- NaSCN in R3m: HSE06 volume 20.5 A^3/atom [experiment: NaSCN (Pnma): volume 19.36 Å³/atom (diffraction)]
- SrMgZn4P4 in P2/m: PBEsol volume 18.5 A^3/atom
- ferroelectric lithium niobate in R3c: vdW-DF-cx volume 10.6 A^3/atom [experiment: volume 10.62 Å³/atom (293 K, diffraction)]
- B2CTh in Pmma: r2SCAN volume 12.4 A^3/atom
- barium dititanate in Pnma: r2SCAN+rVV10 volume 13.6 A^3/atom [experiment: BaTi2O5 (C2): volume 12.70 Å³/atom (293 K, diffraction)]
- fcc lead: r2SCAN+rVV10 volume 30.5 A^3/atom [experiment: volume 30.32 Å³/atom (diffraction)]
- H6IrPbRb in F-43m: r2SCAN volume 13.6 A^3/atom
- Na2O3Ti in C2/m: r2SCAN volume 11.1 A^3/atom
- NbPt3 in I4/mmm: PBE volume 15.9 A^3/atom [experiment: NbPt3 (P21/m): volume 15.35 Å³/atom (diffraction)]
- BaPd3Te2 in P321: rev-vdW-DF2 volume 27.0 A^3/atom
- LaOsC in P4/mmm, no spin: r2SCAN+rVV10 volume 18.9 A^3/atom
- SrCaO2 in P63/mmc: r2SCAN volume 15.3 A^3/atom
- Li5Sb4 in Immm: r2SCAN+rVV10 volume 20.7 A^3/atom
- La2O2(C4O4) in C2/m: r2SCAN+rVV10 volume 14.6 A^3/atom
- AuCuNa4Sb2 in C2/m: r2SCAN+rVV10 volume 24.4 A^3/atom
- CuNbO3 in C2/m: r2SCAN+rVV10 volume 13.3 A^3/atom [experiment: volume 13.54 Å³/atom (diffraction)]
- TlAuBr4 in C2/c: r2SCAN+rVV10 volume 31.0 A^3/atom
- HgNi in Pm-3m: r2SCAN volume 15.1 A^3/atom [experiment: HgNi (P4/mmm): volume 13.99 Å³/atom (diffraction)]
- InNbS2 in P-6m2: r2SCAN volume 20.8 A^3/atom
- BaBiRa in I4/mmm: r2SCAN volume 48.1 A^3/atom
- Al7Ni3 in Im-3m: r2SCAN volume 14.3 A^3/atom
- BaCu2S2 in Pnma: r2SCAN+rVV10 volume 18.9 A^3/atom [experiment: volume 19.67 Å³/atom (diffraction)]
- AuBaTl3 in I4mm: r2SCAN+rVV10 volume 29.5 A^3/atom
- MoO6Sr3 in R-3: r2SCAN volume 14.9 A^3/atom
- Lu3O6Rb2Tl in C2/m: r2SCAN volume 16.2 A^3/atom
- cubic rubidium lead fluoride: r2SCAN+rVV10 volume 21.7 A^3/atom
- C3CoN3Ra3 in P6_3/m: r2SCAN volume 22.1 A^3/atom
- tetragonal tin monoxide: HSE06+D3 volume 16.4 A^3/atom [experiment: volume 17.48 Å³/atom (diffraction)]
- AuBrI3Sb in P2_1: r2SCAN volume 40.9 A^3/atom
- NaBiSe2 in R-3m: r2SCAN+rVV10 volume 26.4 A^3/atom
- F3PZn3 in Pm-3m: r2SCAN volume 13.8 A^3/atom
- CuKTe3Ti in C222_1: r2SCAN volume 33.1 A^3/atom